formula	symmetry	system	functional	remark	result	measured
triclinic C16H4Br4N4	P-1, triclinic	+2.4% biaxial strain in the (100) plane	HSEsol	-	calculated smallest direct gap 2.362 eV; hole mass (harmonic mean over directions) 1.519 m_e	-
triclinic C10H6Se2	P-1, triclinic	on the lattice of C10H6S2	HSE06+D3	-	calculated smallest direct gap 3.164 eV; hole mass (harmonic mean over directions) 2.050 m_e	-
CsAuTeSe2	C2/c	-	OFR2	-	calculated smallest direct gap 1.192 eV	-
monoclinic Sb6S2Se2Te5	C2/m, monoclinic	-	HSE06+D3(BJ)	-	calculated smallest direct gap 0.657 eV	-
orthorhombic Na2H11PO8	Pmn21, orthorhombic	+3% uniaxial strain along [100]	r2SCAN+D3(BJ)	-	calculated smallest direct gap 5.982 eV	-
tetragonal Cs2Sr2AsSb	P4mm, tetragonal	-	HSE06	-	calculated smallest direct gap 1.973 eV; hole mass (harmonic mean over directions) 1.067 m_e	-
orthorhombic scandium orthotantalate	Cmmm, orthorhombic	-2% uniaxial strain along [010]	WC	-	calculated smallest direct gap 2.592 eV	-
Cs2InH5	P4/mmm	-	HSE06	-	calculated smallest direct gap 2.902 eV; hole mass (harmonic mean over directions) 0.789 m_e	-
rhombohedral Mg2SrUO6	R-3, rhombohedral	-	TASK	-	calculated smallest direct gap 2.763 eV	-
orthorhombic AgNCO	Cmcm, orthorhombic	at 4 GPa	EV93	-	calculated smallest direct gap 2.261 eV	-
I-Cu2WS4	I-42m	-	HSE06	-	calculated smallest direct gap 2.436 eV	-
LaFCl2	P63/mmc	+1.6% biaxial strain in the (0001) plane	HSE06+D3	doubtful: two programs disagree under rev-vdW-DF2	calculated smallest direct gap 5.993 eV	-
tetragonal magnesium difluoride	-	-2% biaxial strain in the (001) plane	LDA	-	calculated smallest direct gap 7.002 eV	unstrained MgF2 (P42/mnm): optical gap 11.8 eV (single crystal, approximate one-photon absorption edge)
BaRuO3	P21/m	on the lattice of SrRuO3	HSE06	-	calculated smallest direct gap 1.463 eV; shear modulus (Hill average) 77.42 GPa; Young's modulus (Hill average) 206.0 GPa; Poisson's ratio (Hill average) 0.331; longitudinal speed of sound in a polycrystal 6.318 km/s; transverse speed of sound in a polycrystal 3.179 km/s	-
tetragonal Mg2CdZn2Se5	I-4m2, tetragonal	+3.6% uniaxial strain along [100]	r2SCANh	-	calculated smallest direct gap 2.539 eV	-
Ga2TeSe4	I4/m	+1% uniaxial strain along [001]	HSE06	-	calculated smallest direct gap 2.520 eV; hole mass (harmonic mean over directions) 1.226 m_e; energy relative to the unstrained cell 0.630 meV/atom; uniaxial stress, positive in tension 0.760 GPa	-
monoclinic C12H6N2O2S2	P21/c, monoclinic	at 2 GPa	GW (G₀W₀@r2SCAN)	-	calculated smallest direct gap 2.267 eV	-
rhombohedral In2Ga2Al3As7	R3m, rhombohedral	-	HSE06	-	calculated smallest direct gap 1.009 eV; median energy of the optical transitions 4.735 eV	-
orthorhombic Ba4O2TeSe	Amm2, orthorhombic	-	r2SCAN	-	calculated smallest direct gap 2.083 eV	-
LiTlTe2	I-42d	-	HSE06	-	calculated smallest direct gap 1.457 eV	-
rhombohedral KLi2InF6	R-3, rhombohedral	-	AM05	-	calculated smallest direct gap 5.772 eV	-
rhombohedral CH6BF4N3	R3m, rhombohedral	at 2 GPa	HSE06+D3	-	calculated smallest direct gap 7.444 eV; hole mass (harmonic mean over directions) 3.135 m_e	CH6BF4N3 (R3m) at ambient pressure: optical gap 6.42 eV (UV transmission cut-off edge)
rhombohedral C3H12InN	R3m, rhombohedral	at 3 GPa	HSE06+D3	-	calculated smallest direct gap 6.278 eV; hole mass (harmonic mean over directions) 1.284 m_e	-
monoclinic Sr4CrFeO6	C2/m, monoclinic	+1.6% uniaxial strain along [001]	HSE06	-	calculated smallest direct gap 1.828 eV; largest spin moment on one atom 3.600 μB	-
monoclinic C6H6INO	P21, monoclinic	at 1.5 GPa	HSE06+D3	doubtful: the cell may not be fully relaxed	calculated smallest direct gap 4.514 eV	-
ZrSiC2	P3m1	-1.5% biaxial strain in the (0001) plane	revTPSS	doubtful: the gap is so narrow that the bands may be crossed or inverted	calculated smallest direct gap 0.140 eV	-
trigonal ZnHgSSe	P3m1, trigonal	-	GW (G₀W₀@HSE06)	-	calculated smallest direct gap 1.504 eV	-
Ag2HfS2Se	C2/m	-	WC	-	calculated smallest direct gap 1.161 eV	-
rhombohedral RbNCO	R3m, rhombohedral	-	DD-RSH-CAM	-	calculated smallest direct gap 9.092 eV	-
orthorhombic CsSr2BiO5	Immm, orthorhombic	on the lattice of RbSr2BiO5	DD-RSH-CAM	-	calculated smallest direct gap 4.359 eV	-
α-B	R-3m	+0.8% biaxial strain in the (11-20) plane	HSE06	-	calculated smallest direct gap 2.451 eV; hole mass (harmonic mean over directions) 0.274 m_e; energy relative to the unstrained cell 1.571 meV/atom; mean in-plane stress, positive in tension 4.558 GPa	B (amorphous): smallest direct gap 1.38 eV (film, from spectral dependence of imaginary permittivity, optical constants); unstrained B (β-rhombohedral, R-3m): hole mass 1.8 m_e
ZrTiSSe3	Pm	+0.5% uniaxial strain along [001]	r2SCAN+rVV10	doubtful: the gap is so narrow that the bands may be crossed or inverted	calculated smallest direct gap 0.335 eV	-